crystal  symmetry  case  theory  remark  result  experiment
LiCs2SbBr6  Amm2, No. 38  -  PET-MAD-S 1.6 (machine-learned potential)  without LO-TO splitting  highest-frequency Γ mode without LO–TO splitting 207 cm^-1  -
InGaAsSb  Pmm2  +1.5% biaxial strain in the (001) plane, other dimensions held  PET-OMAD-S (machine-learned potential)  without LO-TO splitting  highest-frequency Γ mode without LO–TO splitting 210 cm^-1  -
Ti3SiC4  P-43m, No. 215  -  DFT-PBE  doubtful: it includes the strain energy of another functional's geometry  formation energy per atom -0.1 eV per atom  -
GaAl3As3Sb  Pmm2  -  DFT-PBEsol  -  longitudinal acoustic velocity (polycrystalline average) 5.204 km/s; polycrystalline transverse sound velocity 2.938 km/s; Debye temperature derived from elastic moduli 335.5 K  -
Pb3SO6  -  sheet  DFT (LDA)  -  calculated smallest valence-to-conduction band gap at the same k-point 2.745 eV  -
fluorite magnesium difluoride  Fm-3m, No. 225  -  DFT-PBE  -  mass density 3.341 g/cc; average nearest-neighbor distance ⟨dNN⟩ 2.158 Å; lattice parameter a 4.985 Å; avg. NN distance at the Mg site (8 neighbors) 2.158 Å  MgF2 (P42/mnm): density 3.18 g/cm³ (Irtran-1)
iridium(IV) oxide (IrO2)  P42/mnm, No. 136  -  DFT-PBE  -  density of electronic states g(E) within roughly 0.2 eV on either side of the Fermi level 0.505 states/eV per atom  -
MoTiS2Se2  P3m1, No. 156  -1% uniaxial strain along [1-100]  GFN1-xTB (tight binding)  doubtful: it relaxed to a cell whose proportions differ from the given one's by over 8%  volume per atom 18 A^3/atom  -
barium calcium tungsten oxide (Ba2CaWO6)  I4/m, No. 87  -4.5% biaxial strain in the (110) plane  DFT (r2SCAN)  -  volume per atom 14 A^3/atom  unstrained Ba2CaWO6 (I4/m): volume 14.76 Å³/atom (diffraction)
Ag3Ni  P4/mmm, No. 123  -  DFT (LDA)  without LO-TO splitting  highest-frequency Γ mode without LO–TO splitting 233 cm^-1  -
TiZrS4  P-4m2, No. 115  at 2 GPa  PBE0  doubtful: the k-points may have missed a band edge, or a crossing of bands  calculated E_gap 1.8 eV  -
TaScSn2O6  Fm-3m, No. 225  at 10 GPa  DFT-PBE  -  calculated smallest valence-to-conduction band gap at the same k-point 1.849 eV  -